Computed values

With DFT-LDA, we obtain for PbGaTe (space group R3̄m, No. 166) a ΔHf of 0.01 eV/atom. With PET-OMat-S (machine-learned potential), we obtain for zinc blende gallium(III) nitride (space group F4̄3m, No. 216) (+1.2% biaxial strain parallel to (110)) (remark: without LO-TO splitting) a highest optical phonon frequency at Γ of 505 cm^-1. In experiments on unstrained GaN (F-43m), the highest zone-centre phonon is 552 cm⁻¹. With RPBE, we obtain for beta-silicon carbide (ε_[001] = -1.2%, uniaxial) (remark: without LO-TO splitting) a highest optical phonon frequency at Γ of 774 cm^-1. Experimentally, unstrained SiC (3C (zinc blende), F-43m) has a highest zone-centre phonon of 797.5 cm⁻¹ (292 K, FTIR reflectance). With HSE03, we obtain for zirconium germanate (ZrGeO₄) (space group Cmmm, No. 65) a calculated VBM–CBM gap of 2.82 eV.